First-principles data

Measurements on SiO2 (P3221) find a formation enthalpy of -910.6 kJ/mol (298.15 K, CODATA key value). GGA-PBEsol gives orthorhombic tridymite (silicon dioxide) in C222_1 an enthalpy of formation of -2.9 eV/atom. SevenNet-0 (machine-learned potential) gives YSiGeTaO8 in I-4 an enthalpy of formation of -2.7 eV/atom. PBE+D3(BJ) gives InGa2As3 in Cmc21 (remark: doubtful: it includes the strain energy of another functional's geometry) an enthalpy of formation of -0.2 eV/atom. MACE-MPA-0+D3(BJ) (machine-learned potential) gives MnZnPCl in R3m (remark: not the ground state) an enthalpy of formation of -0.4 eV/atom. r²SCAN gives Si4Ge3C in P-43m an enthalpy of formation of 0.2 eV/atom. r²SCAN gives Ba2SrTi3O9 in P-3m1 an enthalpy of formation of -3.4 eV/atom. GGA-PBEsol gives Hf2WTi2C5 in R3m an enthalpy of formation of -0.8 eV/atom. LDA predicts that a sheet of lead monoxide in P4/nmm (1 layer) (remark: doubtful: it includes the strain energy of another functional's geometry) has an enthalpy of formation of -1.3 eV/atom. GGA-PBE predicts that ordered Zr2.5Ti0.5VC2N2 in P2/m has an enthalpy of formation of -1.2 eV/atom. LDA gives a sheet of HfTaS2Se2 in P2/m (1 layer) (remark: doubtful: it includes the strain energy of another functional's geometry) an enthalpy of formation of -1.2 eV/atom. PBE+D3(BJ) gives In2Ga2Se3Te in P3m1 an enthalpy of formation of -0.4 eV/atom. r²SCAN gives ordered Ga0.2Al0.8As in Cm an enthalpy of formation of -0.6 eV/atom. PET-OMAD-S (machine-learned potential) gives ordered MgGe0.5Sn0.5N2 in Pc an enthalpy of formation of -0.6 eV/atom. PET-MAD-S 1.6+D3(BJ) (machine-learned potential) gives ordered CdS0.5Te0.25Se0.25 in Pm an enthalpy of formation of -0.7 eV/atom. LDA predicts that a sheet of Bi3SbSe6 has an enthalpy of formation of -0.2 eV/atom. GGA-PBEsol predicts that In2AlP2Sb in P-3m1 has an enthalpy of formation of -0.1 eV/atom. GGA-PBE predicts that SnSi5C6 in Cm has an enthalpy of formation of 0.0 eV/atom. SevenNet-l3i5 (machine-learned potential) predicts that ordered ZrSi0.5Ge0.5 in P2_1/m has an enthalpy of formation of -0.9 eV/atom. LDA gives L10 NiFe in P4/mmm an enthalpy of formation of 0.0 eV/atom. LDA predicts that GeSiO4 in Pmn21 (remark: doubtful: it includes the strain energy of another functional's geometry) has an enthalpy of formation of -2.6 eV/atom. PET-OMAD-S (machine-learned potential) gives TiSnS4 in Imma an enthalpy of formation of -0.8 eV/atom. MACE-MPA-0 (machine-learned potential) predicts that RuOs3GeSn3 in P1 has an enthalpy of formation of 0.2 eV/atom. LAK gives ordered Sn0.75Si0.25O2 in C2 (remark: doubtful: it includes the strain energy of another functional's geometry) an enthalpy of formation of -1.9 eV/atom. GGA-PBE predicts that Mo3InTe3 in P63/m has an enthalpy of formation of -0.2 eV/atom. LDA predicts that Fe2TeSO8F2 in C2 (remark: not the ground state; doubtful: it includes the strain energy of another functional's geometry) has an enthalpy of formation of -1.5 eV/atom. MACE-MPA-0 (machine-learned potential) gives NiIn4 in Ccce an enthalpy of formation of 0.0 eV/atom. r²SCAN gives PbSiGe2 in P3m1 (remark: doubtful: it includes the strain energy of another functional's geometry) an enthalpy of formation of 0.3 eV/atom. r2SCAN+rVV10 predicts that diruthenium phosphide in Fm-3m (remark: doubtful: it includes the strain energy of another functional's geometry) has an enthalpy of formation of -0.3 eV/atom. vdW-DF-cx gives SnSb2Se2Te2 in R3m an enthalpy of formation of -0.3 eV/atom. GGA-PBEsol predicts that TiSiC2 in R3m has an enthalpy of formation of -0.1 eV/atom. MACE-MPA-0+D3(BJ) (machine-learned potential) predicts that ordered In0.5Al0.5Te in P-6m2 has an enthalpy of formation of -0.3 eV/atom. GGA-PBE predicts that Sn2Sb2SeTe4 in Cm (remark: doubtful: it includes the strain energy of another functional's geometry) has an enthalpy of formation of -0.2 eV/atom.